{"formula": "Nb4Hf3C3N4", "sg": "Cm, monoclinic", "case": "-1% [010] uniaxial strain", "xc": "DFT (PBEsol)", "volume per atom [Å^3/atom]": 11.1}
{"formula": "NbMoN2", "sg": "P3m1", "case": "at 2 GPa", "xc": "DFT (PBE)", "lattice parameter a [angstrom]": 3.117, "c [angstrom]": 5.976, "ρ_calc [g/cm3]": 7.165, "mean nearest-neighbor separation [angstrom]": 1.964, "shortest N–neighbor distance in the first coordination shell [angstrom]": 1.948, "distance from nitrogen to the furthest atom in its first coordination sphere [angstrom]": 2.081}
{"formula": "Sc3BSn", "sg": "Pm-3m, cubic", "case": "+1% [111] uniaxial strain", "xc": "PET-OMat-S (machine-learned potential)", "lowest optical phonon frequency at Γ (imaginary shown as negative) [cm⁻¹]": 123.6}
{"formula": "FeZnO2", "sg": "P4/mmm, tetragonal", "case": "lattice fixed to that of CdFeO2", "xc": "DFT (PBEsol)", "mean nearest-neighbor separation [angstrom]": 2.053, "avg. NN distance at the Zn site (8 neighbors) [angstrom]": 2.472}
{"formula": "ScB5N6", "sg": "R32, rhombohedral", "xc": "DFT-LDA", "remark": "doubtful: it includes the strain energy of another functional's geometry", "formation energy [eV/atom]": -1.45}
{"formula": "ZnCuAs", "sg": "F-43m, cubic", "xc": "DFT (PBEsol)", "volume per atom [Å^3/atom]": 16.4}
{"formula": "MoWN2", "sg": "P-3m1, trigonal", "case": "biaxial ε_∥ = +0.5%, (0001) plane", "xc": "DFT-LDA", "DOS near E_F (about ±0.2 eV) [states/eV per atom]": 0.416, "⟨v_F⟩ [10⁵ m/s]": 7.619}
{"formula": "HgPb3Se4", "sg": "R3m, rhombohedral", "xc": "DFT-LDA", "reciprocal of the direction-averaged inverse hole effective mass [mₑ]": 0.424}
{"formula": "VTiHf2O8", "sg": "Cm, monoclinic", "case": "-2.25% [001] uniaxial strain", "xc": "mBJ", "net spin moment [μB per atom]": 0.08}
{"formula": "Ni2CoCu", "sg": "F-43m, cubic", "xc": "LDA (VWN)", "DOS near E_F (about ±0.2 eV) [states/eV per atom]": 1.146, "⟨v_F⟩ [10⁵ m/s]": 1.763, "spin polarization near the Fermi level [%]": -68.83, "maximum local spin moment [Bohr magnetons]": 1.620}
{"formula": "Ga3YO6", "sg": "R3, rhombohedral", "case": "biaxial ε_∥ = -2%, (0001) plane", "xc": "GFN1-xTB (tight binding)", "volume per atom [Å^3/atom]": 9.6}
{"formula": "Ti2BaSrO6", "sg": "P4/mmm, tetragonal", "case": "+2% biaxial (001) strain at constant perpendicular cell length", "xc": "r2SCAN+D3(BJ)", "theoretical lowest direct bandgap [eV]": 2.325, "measured": "Ti2BaSrO6 (alloy, Pm-3m): smallest direct gap = 3.96 eV (film, optical transmittance)"}